Calculated properties

[GGA-PBE] Li2NbBiO6 (space group R3), +3.6% biaxial strain in the (0001) plane: volume = 13.1 Å³/atom
[SevenNet-l3i5 (machine-learned potential)] ordered W0.5Mo0.5Al5 (space group P312, trigonal): volume = 15.5 Å³/atom
[GGA-PBEsol] TaIrCo2 (space group P4/mmm, tetragonal): volume = 12.7 Å³/atom
[PET-MAD-S 1.6+D3(BJ) (machine-learned potential)] Al3PAs2 (space group I-4m2), +1.5% uniaxial strain along [100]: volume = 21.9 Å³/atom
[r²SCAN] Cd5ZnS5Se (space group P2), +3% uniaxial strain along [001]: volume = 25.0 Å³/atom
[GGA-PBE] NiAs-type MoN: volume = 10.0 Å³/atom [expt.: MoN (P63mc): volume = 10.01 Å³/atom (diffraction)]
[LDA] ordered W0.5Mo0.5O3 (space group P4mm, tetragonal), 6 GPa: volume = 13.2 Å³/atom
[MACE-MPA-0 (machine-learned potential)] Ba2AgSb (space group Fm-3m, cubic), +0.5% (110) biaxial strain: volume = 37.7 Å³/atom
[SevenNet-l3i5 (machine-learned potential)] CsBiF4 (space group R-3m): volume = 20.4 Å³/atom
[MACE-MPA-0 (machine-learned potential)] CuPt-ordered In0.5Ga0.5As (space group R3m, rhombohedral): volume = 26.8 Å³/atom
[GGA-PBE] MnNiGa2 (space group Fm-3m, cubic): volume = 12.5 Å³/atom
[GGA-PBEsol] NiCu2Al (space group R-3m), +0.75% uniaxial strain along [0001]: volume = 12.0 Å³/atom